crystal, space group, theory, result, measured
orthorhombic LaPd7Zn5, No. 44, DFT (r2SCAN), formation energy per atom -0.59 eV/atom, -
monoclinic CrSO4·3H2O, No. 9, r²SCAN+U, volume per atom 9.3 Å^3/atom, volume = 9.34 Å³/atom (diffraction)
C15H18O5S2, Cc, DFT (r2SCAN), r2SCAN band gap without spin-orbit coupling 3.79 eV, -
elpasolite Cs2NaBiF6, Fm-3m, DFT (r2SCAN), modulus of rigidity (G) 19.5 GPa; Young's modulus of elasticity 49.8 GPa; Poisson's ratio σ 0.27; density 5.30 g/cm³; K 36.8 GPa; AU 0.05, -
orthorhombic Sc3BSe6, No. 36, DFT (r2SCAN), valence-band separation Ev1 − Ev2 0.02 eV, -
Y8PdTe4Se3, R-3m, r²SCAN+rVV10, ε2^inter(3 eV) 4.8; ε2^inter(5 eV) 9.1, -
La2Pd4Zn3Ga, P-4m2, DFT (r2SCAN), CIE L* 81; a* (CIELAB colour) -2; CIE b* 9; CIELAB chroma C* 9, -
monoclinic La3Ag2Al4, No. 12, DFT (r2SCAN), maximum ρλ over the transport axes 32.9 ×10⁻¹⁶ Ω m², -
monoclinic KSr2PuO6, No. 14, DFT (r2SCAN), NN Pu–O separation 1.98 Å; NN Sr–O separation 2.49 Å; NN K–O separation 2.54 Å, -
orthorhombic CrCo2Os, No. 63, DFT (r2SCAN), ε2^inter(0.5 eV) 78; ε2^inter(0.75 eV) 56; ε2^inter(1 eV) 54; ε2^inter(1.25 eV) 42; ε2^inter(1.5 eV) 46; ε2^inter(2 eV) 54, -
monoclinic Sr3Pt2Si4, No. 12, DFT (r2SCAN), occupation n_5d per Pt atom 9.2; centroid of the occupied Pt 5d PDOS (EF = 0) -3.76 eV; occupation n_3p per Si atom 3.3; centroid of the occupied Si 3p PDOS (EF = 0) -2.99 eV, -
tetragonal Ru2HfIn, No. 123, DFT (r2SCAN), ħω_p 4.42 eV; √⟨v_F²⟩ 4.78 ×10⁵ m/s; product of resistivity and mean free path 13.4 ×10⁻¹⁶ Ω m²; minimum plasma energy ħω_p 3.69 eV; ħω_p (max) 4.74 eV; ρ0λ along the best axis 12.9 ×10⁻¹⁶ Ω m², -
tetragonal V2Ni, No. 136, DFT (r2SCAN), average net Bader charge per V atom 0.57 e; average net Bader charge per Ni atom -1.14 e, -
trigonal Sr6N3H2Cl, No. 164, DFT (r2SCAN), volume per atom 20.9 Å^3/atom, -
trigonal BaSrCoF6, No. 163, r²SCAN+U, average net Bader charge per Ba atom 1.75 e; average net Bader charge per Sr atom 1.71 e; average net Bader charge per Co atom 1.54 e; average net Bader charge per F atom -0.83 e, -
YPd2Pt3, P6/mmm, DFT (r2SCAN), N(EF) 0.76 per eV per atom, -